When Ag₈Al₇CrO₁₆ [P-3m1] is calculated with r2SCANh, the maximum local magnetic moment is 2.43 μ_B, the J_s is 0.00 T and the energy of the lowest non-ferromagnetic order relative to the ferromagnetic state is -3 meV per magnetic atom.
We ran r²SCAN on the (201) facet of YRhGe [Pnma] and found that its work function φ is 3.6 eV.
We ran r²SCAN on the (110) surface of Mg2ZrO4 [Imma] and found that its specific surface energy is 1.3 J/m².
We ran r2SCAN+rVV10 on the (10-11) facet of LaRh₃Ge₂ [P6/mmm] and found that its specific surface energy is 1.8 J/m².
We ran r²SCAN on Fe₃Ni₂N [P4₁32] and found that its atomic volume is 10 Å³/atom.
When Sc₇SbS₅ [Cmcm] is calculated with r2SCAN+rVV10, the elongation of the equilibrium morphology is 1.26, the degree of flatness of the equilibrium particle shape is 1.056, the Wulff area fraction of the main facet family is 55 %, the weighted surface energy γ̄ (Wulff shape) is 1.03 J/m², the formation energy E_f of 5 nm NPs is -1.693 eV/atom and the sphericity Ψ of the equilibrium particle shape is 0.87.
When Gd₃CuO₆ [P-1] is calculated with r²SCAN, the bulk modulus is 138 GPa.
When HfZrO₄ [P2₁/c] is calculated with r²SCAN, the bulk modulus is 198 GPa.
We ran r²SCAN on Al₁₆Ti₇TaO₄₀ [Fmm2] and found that its rigidity modulus is 101 GPa and its tensile modulus is 260 GPa.
When the (001) facet of ZrGe₂ [Cmcm] is calculated with GGA-PBEsol, the work function φ is 4.2 eV.
When Cu₂GaAlTe₄ [I-4] is calculated with HSE, the computed energy band gap is 1.6 eV. Experimentally, Cu2GaAlTe4 (alloy, I-42d) has a band gap of 1.65 eV (film, optical absorption).
When BiO₂ [C2/c] is calculated with HSEsol, the atomic volume is 14 Å³/atom. Experimentally, it has a volume of 13.98 Å³/atom (diffraction).
When Rh₄Zn₃Al [P4/mmm] is calculated with r²SCAN, the rigidity modulus is 95 GPa and the tensile modulus is 247 GPa.
We ran r²SCAN on ScHfSb [P4/nmm] and found that its net magnetic moment μ is 0.0 Bohr magnetons per atom.
When CaZn₂AlSi [Imm2] is calculated with r²SCAN, the formation energy from the elements is -0.4 eV/atom.
When MgZn₂Se₃ [Cc] is calculated with G₀W₀@r2SCAN (with r2SCAN's spin-orbit coupling added), the computed spin-orbit-corrected G0W0 minimum direct gap is 3.20 eV and the computed difference between the direct and fundamental band gaps (G0W0+SOC) is 0.00 eV.